Simulation summary

Compound & Symmetry & Case & expt. & Functional & Remark & Result \\
\hline
WCu6Sn & P4/mmm & on the lattice of WRh6Sn & - & r²SCAN & - & electronic density of states near the Fermi level (within about 0.2 eV) 0.601 states/eV per atom \\
Sn2Ge3S2Se3 & R3m & - & - & MACE-MPA-0 (machine-learned potential) & doubtful: the cell is unstable against strain in DFT & C44 15.84 GPa; Hill-averaged Poisson ratio 0.304; longitudinal sound velocity v_l (polycrystalline) 2.971 km s⁻¹; transverse elastic wave velocity in the polycrystal 1.577 km s⁻¹; Debye temperature from elastic constants 180.6 K \\
CdZn5STe4Se & Cm & - & - & HSE06 & - & computed E_gap 1.78 eV \\
MgZrAuAg & F-43m & - & - & LDA (VWN)+SOC & - & electronic density of states near the Fermi level (within about 0.2 eV) 0.486 states/eV per atom; mean Fermi velocity ⟨v_F⟩ 4.606 10⁵ m/s \\
Li2AuInCl6 & R3 & - & - & PBEsol & without LO-TO splitting & top zone-centre optical mode 277 cm^-1 \\
ScZrRuCo & P4mm & - & - & r²SCAN & - & electronic density of states near the Fermi level (within about 0.2 eV) 0.407 states/eV per atom; mean Fermi velocity ⟨v_F⟩ 3.441 10⁵ m/s \\
LaIr2Zn2 & I4/mmm & - & - & MACE-MPA-0 (machine-learned potential) & - & C44 2.83 GPa; Hill-averaged Poisson ratio 0.452 \\
barium disilicide & P6/mmm & +0.5% uniaxial strain along [11-20] & BaSi2 (orthorhombic, Pnma): highest zone-centre phonon = 486 cm⁻¹ (film, Raman microscopy) & HSE06 & without LO-TO splitting & top zone-centre optical mode 450 cm^-1 \\
Sc3In2Al2N7 & R-3m & +2% biaxial strain in the (0001) plane & - & TASK & - & computed lowest direct bandgap 2.175 eV \\
GaAlPBi & Pmm2 & - & - & PBEsol & - & enthalpy of formation -0.09 eV atom⁻¹ \\
Cd2TeO & P-4m2 & - & - & PBEsol & - & atomic volume 23.4 Å³/atom \\
KC & Immm & - & - & PBE0 & - & computed lowest direct bandgap 5.277 eV \\
HfTaAlC & P-6m2 & - & - & WC & - & computed E_gap 0.00 eV \\
LaAg4Al2 & I4/mmm & - & - & PBEsol & - & atomic volume 18.7 Å³/atom \\
zinc telluride & P63/mmc & - & ZnTe (F-43m): volume = 28.22 Å³/atom (diffraction) & TM & - & atomic volume 22.8 Å³/atom \\
MoO2I2 & C2/c & - & - & vdW-DF-cx & - & atomic volume 23.8 Å³/atom \\
Mn2Fe2Ni & I4mm & -0.5% uniaxial strain along [001] & - & SevenNet-0 (machine-learned potential) & - & lowest ω_opt(Γ) (< 0 if imaginary) 131.9 cm^-1 \\
Cs2PoI6 & I4/m & +3% biaxial strain in the (001) plane & - & PBEsol & - & computed E_gap 1.32 eV \\
Cs3RbCu2P2 & Pm & - & - & PBEsol & without LO-TO splitting & top zone-centre optical mode 347 cm^-1 \\
In2CS & I-42d & - & - & r²SCAN & without LO-TO splitting & top zone-centre optical mode 622 cm^-1 \\
CrTiAs2 & P-3m1 & on the lattice of CrHfAs2 & - & PBEsol & - & magnetization M 0.00 μ_B/atom \\
Ba2TlNbO6 & I4/m & - & - & r²SCAN & - & atomic volume 15.0 Å³/atom \\
SrPbHgO2ICl & Cm & - & - & HISS+SOC & doubtful & direction-averaged hole mass m_h (harmonic mean) 0.989 m_e \\
CdHgZn2Se3Te & P1 & - & - & r²SCAN & - & computed E_gap 0.80 eV \\